DFT results

At the MACE-MPA-0 (machine-learned potential) level, SnIrNiMn (No. 47) shows a VRH shear modulus G of 61.08 GPa, a Hill-averaged Young's modulus of 162.9 GPa, a ν_VRH of 0.334, a polycrystalline longitudinal sound velocity of 4.550 km/s, a transverse wave speed c_T in a polycrystalline solid of 2.272 km/s and an elastic Debye temperature θ_D of 308.4 K. According to PET-OMat-S (machine-learned potential), Ga4InAgS4Se4 (No. 111) has a VRH shear modulus G of 14.92 GPa, a Hill-averaged Young's modulus of 38.94 GPa, an elastic stiffness coefficient c11 of 53.42 GPa, an elastic stiffness coefficient c12 of 37.71 GPa, an elastic stiffness coefficient c13 of 20.27 GPa and an elastic stiffness coefficient c33 of 43.40 GPa. At the PET-MAD-S 1.6 (machine-learned potential) level, MoLuN3 (No. 40) shows a lowest zone-center optical phonon frequency (negative if imaginary) of 76.61 cm-1, an isotropic average of the lattice thermal conductivity tensor at 300 K of 7.116 W m-1 K-1 and a mean κ_lat of the monoisotopic crystal at T = 300 K of 7.176 W m-1 K-1. At the HSE06 level, Li4OCl2 (No. 139) shows a calculated electronic band gap of 6.7 eV. According to PBEsol, AlGaAs2 (No. 156) (+1.5% biaxial strain in the (0001) plane) (remark: without LO-TO splitting) has a highest phonon wavenumber at q = 0 (without LO–TO splitting) of 348 cm-1. According to HSE06+BSE, Ar (No. 223) has a ground-state direct-exciton binding energy of 2.551 eV, an E_opt (first bright exciton) of 7.407 eV and a real part of the complex refractive index at 589 nm with excitonic effects of 1.353. Measurements on Ar (fcc, Fm-3m) find an exciton binding energy of 2.36 eV (Wannier series Rydberg, fitted for n >= 2). Measurements on Ar (solid, Fm-3m) find a refractive index of 1.29 (20 K). At the DD-PBE0 level, PbSnGe4S2Te4 (No. 8) (+1.5% biaxial strain in the (001) plane) shows a calculated electronic band gap of 0.6 eV. According to WC, chalcopyrite AlCuTe2 has a calculated electronic band gap of 1.1 eV. Experiment gives it a band gap of 2.06 eV. According to HSE06, Zn2MgS3 (No. 156) has a calculated electronic band gap of 3.4 eV. According to AM05, BaPt2Au3 (Cmmm) has a mean density of states in a window of roughly ±0.4 eV centred on E_F of 0.359 states/eV per atom. According to r²SCAN, Al2FeSi (No. 194) (remark: without LO-TO splitting) has a highest phonon wavenumber at q = 0 (without LO–TO splitting) of 422 cm-1. At the r²SCAN level, cristobalite-type GeO2 (No. 92) (+1.5% uniaxial strain along [100]) shows a lowest zone-center optical phonon frequency (negative if imaginary) of 70.10 cm-1, a mean high-frequency relative permittivity of 2.757 and a n_avg (long-wavelength limit, mean over directions) of 1.661. In the lab, unstrained GeO2 (P42/mnm) shows an electronic permittivity of 4.4 (along c). In the lab, unstrained GeO2 (amorphous) shows a refractive index of 1.607 (at 589 nm). According to r²SCAN, In5AlP4Sb2 (P3m1) (remark: without LO-TO splitting) has a highest phonon wavenumber at q = 0 (without LO–TO splitting) of 423 cm-1. According to BLYP, HfSi2C3 (No. 25) has a calculated minimum direct band gap of 0.974 eV. According to PET-OMAD-S (machine-learned potential), Mg2Si2As3P (No. 5) has a volume per atom of 23 Å³/atom. At the DD-r2SCANH level, Rb2SeCl4IBr (No. 107) (+2.25% shear strain between [100] and [001]) shows a calculated electronic band gap of 3.1 eV. According to mBEEF, Co9TiTa2 (No. 164) (+1.5% biaxial strain in the (0001) plane) has a calculated electronic band gap of 0.0 eV. At the evGW0@r2SCAN level, AuGeAs (R3m) shows a calculated electronic band gap of 1.1 eV. At the r2SCAN+SOC level, AlInZnZr (No. 47) shows a mean density of states in a window of roughly ±0.2 eV centred on E_F of 0.242 states/eV per atom and a mean Fermi velocity ⟨v_F⟩ of 8.493 10⁵ m/s. According to PBEsol, Ga5In2P7 (No. 160) has a reciprocal of the direction-averaged inverse hole effective mass of 0.266 m_0, a VRH shear modulus G of 44.39 GPa, a Hill-averaged Young's modulus of 111.9 GPa, an elastic stiffness coefficient c11 of 143.1 GPa and an elastic stiffness coefficient c12 of 46.70 GPa. At the PET-OMat-S (machine-learned potential) level, PbPdPt (No. 12) shows a lowest zone-center optical phonon frequency (negative if imaginary) of 48.63 cm-1. At the PBEsol level, Au2PtY (No. 123) shows a lowest zone-center optical phonon frequency (negative if imaginary) of 78.62 cm-1. At the r²SCAN level, Co2RuFeZr2Sc2 (No. 107) shows a mean density of states in a window of roughly ±0.4 eV centred on E_F of 0.434 states/eV per atom, a maximum phonon frequency at Γ (simulation cell) of 307.9 cm-1 and an energy of mixing ΔE_mix (reference states: ScZrRuCo and ScZrFeCo, both in space group P4mm) of 6.560 meV atom⁻¹. According to r²SCAN, WCoF6 (No. 148) has a volume per atom of 13 Å³/atom. At the r²SCAN level, Cd3MgS4 (No. 115) shows a formation energy from the elements of -1.0 eV atom⁻¹. At the PBEsol level, B3As2Sb (No. 156) (-0.75% biaxial strain in the (10-10) plane) shows a volume per atom of 15 Å³/atom. At the TM level, VNb2HfC4 (No. 139) shows a mean density of states in a window of roughly ±0.2 eV centred on E_F of 0.392 states/eV per atom. At the rVV10 level, I (No. 13) (+2% biaxial strain in the (001) plane) shows a maximum first-shell I–neighbour separation r_max of 3.003 Å and a strain along the (001) plane normal of -2.374 %. According to LDA, Cu4WHf (No. 216) (remark: doubtful) has a formation energy from the elements of 0.1 eV atom⁻¹. According to PET-OMat-S (machine-learned potential), In2Sc3GdN6 (No. 156) has an elastic stiffness coefficient c44 of 95.61 GPa, a ν_VRH of 0.241, a polycrystalline longitudinal sound velocity of 6.907 km/s, a transverse wave speed c_T in a polycrystalline solid of 4.037 km/s and an elastic Debye temperature θ_D of 572.0 K. At the r²SCAN level, AgCuCa10 (No. 139) (-1.2% biaxial strain in the (110) plane) shows a lowest zone-center optical phonon frequency (negative if imaginary) of 50.30 cm-1. According to PBEsol, ZrLi2KCsSe4 (No. 3) has a volume per atom of 30 Å³/atom.